* ZrTi3O8 [P1], -0.5% biaxial strain in the (001) plane: GFN1-xTB (tight binding) (remark: doubtful: it relaxed to a cell whose proportions differ from the given one's by over 8%) calculated electronic band gap 2.13 eV
* rock-salt AgCl [Fm-3m], +1.6% uniaxial strain along [001]: GW (G₀W₀@PBE) calculated electronic band gap 2.33 eV [observed: unstrained AgCl (rock-salt, Fm-3m): band gap 3.2 eV (300 K, indirect)]
* zinc-blende GaP [F-43m]: DFT-PBEsol calculated electronic band gap 1.50 eV [observed: band gap 2.3 eV (zinc-blende, indirect)]
* tetragonal CaAg2O2 [#141]: DFT-r2SCAN calculated electronic band gap 1.65 eV
* TiMo7 [C2/m]: revPBE calculated electronic band gap 0.00 eV
* orthorhombic LiMgAs [#62]: HSE06@PBE calculated electronic band gap 1.98 eV
* arsenolamprite (arsenic), +3% uniaxial strain along [001]: DFT (LDA) calculated electronic band gap 0.00 eV [observed: unstrained As (orthorhombic, Cmce): band gap 0.3 eV (approximate, electrical gap, conductivity vs temperature)]
* cubic DyNiSb [#216]: DFT-HSE06 calculated electronic band gap 0.00 eV [observed: band gap 0.13 eV (quoted experiment)]
* SnMoS4 [P-6m2]: GW (G₀W₀@PBE) calculated electronic band gap 0.45 eV
* monoclinic trisulfur dichloride [#14]: HSE06@PBE calculated electronic band gap 2.72 eV
* trigonal HfZrS4 [#164], -4.5% uniaxial strain along [1-100]: HSE06@PBE calculated electronic band gap 1.34 eV
* monoclinic Ga2AlN3 [#8], +1.5% biaxial strain in the (001) plane: PBE0@PBE calculated electronic band gap 4.14 eV [observed: Ga2AlN3 (alloy, P63mc): band gap 4.09 eV (film, photoluminescence peak)]
* cubic ZnAg6Cl8 [#225]: HSE06@PBE calculated electronic band gap 2.62 eV
* cubic CoFe [#227]: DFT-PBEsol calculated electronic band gap 0.00 eV [observed: CoFe (phase not stated): band gap 0 eV (metallic, no gap)]
* monoclinic CoNiAl2 [#4], at 3 GPa: DFT-r2SCAN calculated electronic band gap 0.00 eV
* rhombohedral IGZO [#160], +0.8% uniaxial strain along [11-20]: DFT-PBE calculated electronic band gap 1.06 eV [observed: unstrained InGaZnO4 (R-3m): band gap 3.27 eV (powder, optical gap)]
* monoclinic hafnium titanate [#4]: DFT-HSE06 calculated electronic band gap 4.35 eV [observed: HfTiO4 (orthorhombic, Pbcn): optical gap 3.42 eV (film, as deposited, indirect allowed transition, XPS Hf:Ti 0.48:0.52, optical absorption)]
* hexagonal TiMn2 [#194], -1.5% biaxial strain in the (0001) plane: DFT (LDA) calculated electronic band gap 0.00 eV
* monoclinic Cd4HfSnO8 [#10], -0.5% biaxial strain in the (010) plane: DFT-PBE calculated electronic band gap 0.90 eV
* monoclinic Pd3Ag3Sn2 [#6]: DFT-PBE calculated electronic band gap 0.00 eV
* trigonal InAlSb2 [#156], -0.75% uniaxial strain along [11-20]: HSE06@PBE calculated electronic band gap 0.97 eV
* tetragonal Na2BaNBr [#123]: PW91+SOC calculated electronic band gap 0.00 eV
* trigonal CsSbP2O8 [#147], -0.8% uniaxial strain along [0001]: DFT-PBEsol calculated electronic band gap 3.16 eV
* cubic AuInSn [#216], on the lattice of PtInSn: DFT-PBEsol calculated electronic band gap 0.00 eV
* CuAlO2 [R3m]: HSEsol calculated electronic band gap 0.00 eV
* rhombohedral HfWCSi [#160], -0.8% biaxial strain in the (0001) plane: DFT-r2SCAN calculated electronic band gap 0.00 eV
* cubic ruthenium ditelluride, +3% biaxial strain in the (001) plane: PBE+rVV10L (remark: doubtful: the gap is so narrow that the bands may be crossed or inverted) calculated electronic band gap 0.12 eV [observed: unstrained RuTe2 (Pa-3): band gap 0.39 eV (single crystal, optical absorption)]
* orthorhombic GeSi2O6 [#21], +2% biaxial strain in the (010) plane: DFT-PBEsol calculated electronic band gap 4.44 eV
* GaAlSb2 [Cm], -1.5% uniaxial strain along [010]: DFT-r2SCAN calculated electronic band gap 0.92 eV
* AlIn2Ga3N6 [Cm], +1.5% uniaxial strain along [100], other dimensions held: DFT-PBE calculated electronic band gap 0.91 eV
* tetragonal zirconia [#137], -1.5% uniaxial strain along [001]: GW (G₀W₀@PBE) calculated electronic band gap 5.36 eV [observed: unstrained ZrO2 (tetragonal, P42/nmc): band gap 5.8 eV]
* cubic K2CuBiI6 [#225]: DFT-PBEsol calculated electronic band gap 0.18 eV